GGA-PBE gives MgHfO₃ [R3̄, rhombohedral] a mean electronic relative permittivity of 3.888, a long-wavelength refractive index (mean over directions) of 1.972 and a birefringence (extraordinary less ordinary index) of -0.146.

GGA-PBEsol predicts that Th4O4Se3S [I4mm] (remark: doubtful) has a mean electronic relative permittivity of 8.359 and a long-wavelength refractive index (mean over directions) of 2.891.

GGA-PBEsol gives Sc₂AlIn₃N₆ [Cm, monoclinic] (remark: doubtful) a mean electronic relative permittivity of 6.877 and a long-wavelength refractive index (mean over directions) of 2.622.

GGA-PBE predicts that ordered NaBr₀.₇₅Cl₀.₂₅ [Pm3̄m, cubic] has a mean electronic relative permittivity of 2.788, a long-wavelength refractive index (mean over directions) of 1.670 and a birefringence (extraordinary less ordinary index) of 0.000.

GGA-PBE gives ellisite (Tl3AsS3) [R3m] a mean electronic relative permittivity of 8.439 and a long-wavelength refractive index (mean over directions) of 2.905.

GGA-PBE gives ordered Ta₀.₅Nb₀.₅AsO₅ [P4mm, tetragonal] a mean electronic relative permittivity of 4.329.

GGA-PBE predicts that ScBiAl₂O₆ [R3, rhombohedral] has a mean electronic relative permittivity of 5.241, a long-wavelength refractive index (mean over directions) of 2.289 and a birefringence (extraordinary less ordinary index) of -0.024.

GGA-PBEsol predicts that GaSc2InO6 [R3] has a mean electronic relative permittivity of 4.743, a long-wavelength refractive index (mean over directions) of 2.178 and a birefringence (extraordinary less ordinary index) of -0.059.

GGA-PBEsol predicts that ordered ZnTe₀.₅Se₀.₂₅S₀.₂₅ [P4̄2m, tetragonal] (remark: doubtful) has a mean electronic relative permittivity of 8.174 and a long-wavelength refractive index (mean over directions) of 2.859.

GGA-PBEsol gives ordered BaZr₀.₅Ti₀.₅O₃ [P4mm, tetragonal] a mean electronic relative permittivity of 5.365, a long-wavelength refractive index (mean over directions) of 2.316 and a birefringence (extraordinary less ordinary index) of -0.087.

GGA-PBE gives YSc₄AlN₆ [Cm, monoclinic] (remark: doubtful) a mean electronic relative permittivity of 10.41 and a long-wavelength refractive index (mean over directions) of 3.226.

GGA-PBEsol gives W₂PN₃ [Cm, monoclinic] (remark: doubtful) a mean electronic relative permittivity of 16.09 and a long-wavelength refractive index (mean over directions) of 4.012.

PBE+D3(BJ) gives rhombohedral LiNbO₃ [R3c, rhombohedral] a mean electronic relative permittivity of 5.401, a long-wavelength refractive index (mean over directions) of 2.324 and a birefringence (extraordinary less ordinary index) of -0.036. As measured, it has an electronic permittivity of 4.5 (single crystal, at 1060 nm, square of refractive index at 1.06 um), a refractive index of 2.286 (trigonal, at 633 nm) and a size of the birefringence of 0.086 (single crystal, at 633 nm).

GGA-PBEsol gives zinc-blende AlP [F4̄3m, cubic] a mean electronic relative permittivity of 8.335, a long-wavelength refractive index (mean over directions) of 2.887 and a birefringence (extraordinary less ordinary index) of 0.000. As measured, AlP (F-43m) has an electronic permittivity of 7.54 and a refractive index of 3 (zincblende, 298 K).

r²SCAN+D3(BJ) gives zircon ThGeO₄ a mean electronic relative permittivity of 3.724, a long-wavelength refractive index (mean over directions) of 1.930 and a birefringence (extraordinary less ordinary index) of 0.075. In the lab, it shows a refractive index of 1.954 (at 589 nm, along c, polarizing microscope).

GGA-PBEsol predicts that InGa₂P₂As [Cm, monoclinic] (remark: doubtful) has a mean electronic relative permittivity of 12.19 and a long-wavelength refractive index (mean over directions) of 3.492.

PBEsol+D3(BJ) gives c-BN a mean electronic relative permittivity of 4.643. As measured, it has an electronic permittivity of 4.5.

GGA-PBEsol predicts that α-KHF₂ has a mean electronic relative permittivity of 1.939, a long-wavelength refractive index (mean over directions) of 1.392 and a birefringence (extraordinary less ordinary index) of -0.024. As measured, KHF2 (I4/mcm) has a refractive index of 1.342 (single crystal, at 589 nm, along c).

GGA-PBE predicts that VCoSi [F4̄3m, cubic] (remark: doubtful) has a mean electronic relative permittivity of 28.40 and a long-wavelength refractive index (mean over directions) of 5.330.

GGA-PBEsol gives Cs₂Pd₂PtS₄ [Fmmm, orthorhombic] a mean electronic relative permittivity of 6.432 and a long-wavelength refractive index (mean over directions) of 2.536.

r²SCAN+D3(BJ)-ATM gives ordered Hf₀.₅Zr₀.₅PI [Pm, monoclinic] a mean electronic relative permittivity of 9.380 and a long-wavelength refractive index (mean over directions) of 3.063.

GGA-PBEsol predicts that AlTaO₄ [I4₁md, tetragonal] has a mean electronic relative permittivity of 4.746, a long-wavelength refractive index (mean over directions) of 2.179 and a birefringence (extraordinary less ordinary index) of 0.027.

GGA-PBEsol predicts that AlGaN2 [P4/mmm] has a mean electronic relative permittivity of 6.493 and a long-wavelength refractive index (mean over directions) of 2.548. As measured, Al0.5Ga0.5N (alloy, P63mc) has an electronic permittivity of 4.4 (film, in the basal plane, infrared ellipsometry).

GGA-PBEsol gives ordered AlAs₀.₅P₀.₅ [P4̄m2, tetragonal] (remark: doubtful) a mean electronic relative permittivity of 8.909 and a long-wavelength refractive index (mean over directions) of 2.985.